With DFT-LDA, we obtain for CuBiCl4 (space group No. 12) a cell volume per atom of 23.4 Å³ per atom. With GGA-PBE, we obtain for MnFe2Ru2Ni7 (space group No. 47) a cell volume per atom of 11.7 Å³ per atom. With r²SCAN, we obtain for Ti6GaSb (space group No. 187) (under an applied pressure of 2.5 GPa) a cell volume per atom of 16.7 Å³ per atom. Calculations on Sn2SiGe3 (space group No. 156) with SevenNet-l3i5 (machine-learned potential) yield a cell volume per atom of 26.9 Å³ per atom. Calculations on EuAg4Cd8 (space group I4/mmm) with PBE+U yield a cell volume per atom of 22.2 Å³ per atom. Calculations on Sn3Ge3Si6N16 (space group No. 1) (biaxial ε∥ = -0.75%, (010) plane) with r²SCAN yield a cell volume per atom of 12.2 Å³ per atom. With MACE-MPA-0 (machine-learned potential), we obtain for ZrMoSi4 (space group P2) (+0.8% biaxial strain in the (010) plane) a cell volume per atom of 15.1 Å³ per atom. With MACE-MPA-0 (machine-learned potential), we obtain for strontium zirconate (SrZrO3) (space group No. 99) (under an applied pressure of 5 GPa) a cell volume per atom of 14.4 Å³ per atom. In experiments on SrZrO3 (Pnma) at ambient pressure, the volume is 13.79 Å³/atom (diffraction). Calculations on CoZrP2 (space group No. 129) with MACE-MPA-0 (machine-learned potential) yield a cell volume per atom of 14.2 Å³ per atom. With GFN1-xTB (tight binding), we obtain for Al5PAs4 (space group No. 160) (biaxial ε∥ = +1%, (0001) plane) a cell volume per atom of 21.9 Å³ per atom. With PET-OMAD-S (machine-learned potential), we obtain for luzonite-type Ga3InP4 a cell volume per atom of 21.4 Å³ per atom. With AM05, we obtain for zinc germanium nitride (ZnGeN2) (space group No. 160) a cell volume per atom of 11.7 Å³ per atom. Measurements on ZnGeN2 (Pna21) find a volume of 11.40 Å³/atom (diffraction).